DFT results

[r2SCAN meta-GGA] HfSnGeSiO8 [P-1]: volume per atom = 10 Å^3/atom
[GGA-PBEsol] MoTi [Pm-3m], (110) slab, film thickness 8.8 Å: average DOS within approximately ±0.2 eV of the Fermi level = 1.175 states/eV per atom
[GGA-PBEsol] WMoSi4 [C2/m], (100) surface, 4.1 Å film: calculated bandgap = 0.0 eV
[r2SCAN+rVV10] ordered Mg0.5Cd0.5Se [R3m] (remark: doubtful: it includes the strain energy of another functional's geometry): ΔHf = -1.1 eV atom⁻¹
[GGA-PBE] Ag2PdSn [Pmmn]: average DOS within approximately ±0.2 eV of the Fermi level = 0.323 states/eV per atom
[optB88-vdW] HfZrCN [R3m], neutral vacant nitrogen site (Va(N)), 28-atom supercell: average DOS within approximately ±0.4 eV of the Fermi level = 0.235 states/eV per atom
[PET-OMat-S (machine-learned potential)] SrGe2 [P-3m1], (11-20) surface, 4.1 Å film (remark: doubtful): surface energy γ = 0.6 J/m²
[r2SCAN+rVV10] GeBi2Te4 [R-3m], atomically thin sheet, 1L: ionization potential = 5.4 eV
[r2SCAN meta-GGA] Th2SiGeO8 [I-4m2]: ΔHf = -3.3 eV atom⁻¹
[PET-OMat-S (machine-learned potential)] W5Au3 [Im-3m] (remark: doubtful: the cell is unstable against strain in DFT): C11 = 173.8 GPa, C12 = 277.4 GPa, C44 = 161.5 GPa
[GGA-PBE] PbSi2C3 [Imm2], (100) slab, film thickness 8.2 Å: work function = 4.9 eV
[RPBE] HfSi2N4 [Cc], carbon replacing nitrogen (C(N)) (site 1 of 4), substitution level 1/16 (remark: doubtful): total spin moment per cell = 1 μ_B
[GGA-PBEsol] In3Ga2AlAs6 [P3m1]: lattice constant a = 4.153 Å, lattice parameter c = 40.84 Å, volumetric mass density = 5.229 g/cm³, mean nearest-neighbor separation = 2.507 Å, average bond length from As to its 4 closest atoms = 2.548 Å
[GGA-PBEsol] Sc5InN6 [C2/m], neutral vacant nitrogen site (Va(N)) (next to 2 In and 4 Sc), 36-atom supercell: average outward displacement of the defect's nearest neighbors = 0.045 Å, largest host-atom relaxation distance = 0.130 Å
[SevenNet-l3i5 (machine-learned potential)] Zr3GeO8 [P2/m]: volume per atom = 12 Å^3/atom [experiment: Zr3GeO8 (I-42m): volume 10.91 Å³/atom (diffraction)]
[r2SCAN meta-GGA] PtNiGeSi [P2_1/m], (010) slab, film thickness 7.2 Å: work function = 4.8 eV
[GGA-PBEsol] In2Ga2AsP3 [Fmm2]: volume per atom = 23 Å^3/atom
[DFT-LDA] In3N2As [Imm2], (100) surface, 3.7 Å film: ionization potential = 5.3 eV
[WC] ordered W0.5Mo0.5O3 [P4mm], niobium replacing molybdenum (Nb(Mo)), substitution level 1/4 (remark: doubtful: it includes the strain energy of another functional's geometry): ΔE_sub = -0.9 eV
[r2SCAN meta-GGA] PdNi2 [P-3m1], (10-10) slab, film thickness 9.1 Å (remark: doubtful: it includes the strain energy of another functional's geometry): surface energy γ = 1.9 J/m²
[GGA-PBEsol] cubic potassium tantalate: lattice constant a = 3.990 Å [experiment: a = 3.989 Å (perovskite, cubic or pseudocubic cell)]
[GGA-PBE] Mn2CdSi [P4/mmm]: average DOS within approximately ±0.4 eV of the Fermi level = 0.607 states/eV per atom, near-EF spin polarization = -38.91 %, maximum spin magnetic moment on a single atom = 2.203 μ_B
[HSE06@PBE] KSbSe2 [P2/c], (001) slab, film thickness 6.3 Å: calculated bandgap = 1.7 eV
[GGA-PBE] ZnGeAsP [I212121]: volume per atom = 22 Å^3/atom